Simulation summary

Compound, Symmetry, System, experiment, Method, Electron work function [eV]
Au(112̄0) surface, -, thickness t = 10.3 Å, Au (Fm-3m): work function = 5.1 eV (approximate value), DFT (PBEsol), 5.08
LaAg₃In₂(101̄0) surface, P6₃/mmc, thickness t = 4.1 Å, -, r2SCAN meta-GGA, 3.84
Y3Ru2In, P4/mmm, "(110) surface, 9.7 Å film", -, EV93, 3.11
LaYBi(100) surface, P4/nmm, thickness t = 11.5 Å, -, r2SCAN+SOC, 3.15
1T-PdSe₂, -, "2D slab, layer count 4", "PdSe2 (puckered pentagonal layered, Pbca): work function = 4.88 eV (film, 20 layers, Kelvin probe force microscopy)", DFT-LDA, 5.38
Ti₄MnRh₃(110) surface, P4/mmm, thickness t = 10.5 Å, -, DFT (PBEsol), 4.44
Zr₆IrCu₅(010) surface, Cmmm, thickness t = 20.4 Å, -, HISS, 3.77
SrZn3, C2/m, "(100) surface, 10.6 Å film", -, r2SCAN+rVV10, 2.98
Sc4Ru3Si, P4/mmm, "(110) surface, 6.9 Å film", -, DFT (PBEsol), 4.30
ScHfCu(110) surface, I4mm, thickness t = 6.7 Å, -, r2SCAN meta-GGA, 3.42
CaCu₂GaGe(100) surface, Imm2, thickness t = 12.0 Å, -, DFT-LDA, 3.76
PdAu4Al, Amm2, "(010) surface, 4.0 Å film", -, HSE06 hybrid DFT, 4.81
HfFeGe(001) surface, P4/nmm, thickness t = 12.4 Å, -, DFT (PBEsol), 3.53
ZrCoSi(010) surface, P2₁/m, thickness t = 5.7 Å, -, r2SCAN meta-GGA, 4.22
Mg₂PdBi(110) surface, P4/mmm, thickness t = 9.3 Å, -, HSE06 hybrid DFT, 4.00
YCu₄P₂(001) surface, P4₂/mnm, thickness t = 9.4 Å, -, r2SCAN+SOC, 3.95
Co₆PdNi(112̄0) surface, P3m1, thickness t = 6.3 Å, -, BEEF-vdW, 4.69
Nb2IrAl3, P63/mmc, "(10-10) surface, 4.5 Å film", -, DFT (PBEsol), 3.85
Ba₂Pb(001) surface, Pnma, thickness t = 5.3 Å, -, SG4, 1.76
BaAgSn, P4/nmm, "(100) surface, 4.9 Å film", -, DFT (PBEsol), 2.82
Ca₄IrPt(001) surface, C2/c, thickness t = 5.2 Å, -, MS-PBEl, 2.36
MgY3Ir2RhZn2, Amm2, "(010) surface, 12.3 Å film", -, r2SCAN meta-GGA, 2.94
Nb₂VMo(110) surface, F4̄3m, thickness t = 8.9 Å, -, DFT (PBEsol), 4.56
Hf₂MnIr(110) surface, P4/mmm, thickness t = 4.5 Å, -, HSE06 hybrid DFT, 4.08
BaVSn2F8, P-1, "(010) surface, 16.5 Å film", -, DFT (PBEsol), 2.63
ZrNbMn₄(101̄0) surface, P3̄m1, thickness t = 8.3 Å, -, r2SCAN+rVV10, 3.98
CuAl₄(110) surface, I4/mmm, thickness t = 6.0 Å, -, DFT-LDA, 4.60
CoCu₄Al₅(100) surface, C2/m, thickness t = 15.0 Å, -, r2SCAN meta-GGA, 4.17
Mg2Au4CuSn, R-3m, "(10-10) surface, 5.3 Å film", -, r2SCAN+SOC, 4.58
CdSn₄Te₅(100) surface, I4/m, thickness t = 14.8 Å, -, r2SCAN meta-GGA, 4.20
TiRh₈, -, "thin (110)-oriented layer, around 11 Å thick, {100} surface in the parent cubic setting, substitutional Pd on the outermost Rh sites", -, N12, 4.45
TiMn₂S₆, -, "neutral vacant sulfur site (next to 3 Mn) in a sheet, 27-atom host supercell", -, DFT (PBEsol), 5.63